First-principles data

NiAs-type TiAs (P63/mmc) by LDA → volume per atom 16.7 Å3/atom
B2 TiRu (Pm-3m) by PET-OMAD-S (machine-learned potential) → volume per atom 14.1 Å3/atom [observed: volume 14.47 Å³/atom (diffraction)]
GaScN₂ (gallium scandium nitride) (R3̄m, #166), at the lattice parameters of GaAlN₂ by PBEsol → GH 211.9 GPa, Young's modulus (Voigt–Reuss–Hill average) 541.1 GPa, C11 695.7 GPa, C12 264.4 GPa, C13 260.3 GPa
CsCl-type AlRu by PBEsol → density of states N(E) averaged over approximately EF ± 0.2 eV 0.772 states/eV per atom, ⟨vF⟩ 5.696 10⁵ m/s, isotropically averaged Drude plasma energy 7.838 eV, direction-averaged ρλ 5.577 10⁻¹⁶ Ω m²
B1 NaCl, under 4 GPa pressure by PBEsol → average electron effective mass 0.38 m0
B20 GaPt by r²SCAN (remark: doubtful: it includes the strain energy of another functional's geometry) → formation enthalpy -0.68 eV per atom [observed: formation enthalpy -114.6 kJ/mol (298 K, direct synthesis calorimetry)]
HfSnS4 (I-4) by PBEsol (remark: without LO-TO splitting) → highest phonon wavenumber at q = 0 (without LO–TO splitting) 377 cm-1
InAgCs₂Cl₆ double perovskite, at the lattice parameters of Cs₂AgBiCl₆ by PBEsol (remark: doubtful) → static k value 15.2
Ni₃Si (nickel silicide) (Pm3̄m, #221) by LDA → ⟨vF⟩ 1.550 10⁵ m/s
AlBPSb (P3m1, #156), under 9 GPa pressure by PBEsol → cell length a 3.644 Å, c-axis length 6.190 Å, crystal density 4.444 g/cm³, mean nearest-neighbour distance 2.103 Å, minimum distance from P to its nearest neighbors 1.944 Å, maximum distance from P to its first-shell neighbors 1.944 Å
rock salt LiF, +1.5% uniaxial deformation along [001], cell otherwise fixed by r²SCAN (remark: doubtful) → orientationally averaged effective hole mass (harmonic average) 2.283 m0
w-AlN, (0001) in-plane biaxial strain of +1% by PBE+D3(BJ) → average electron effective mass 0.30 m0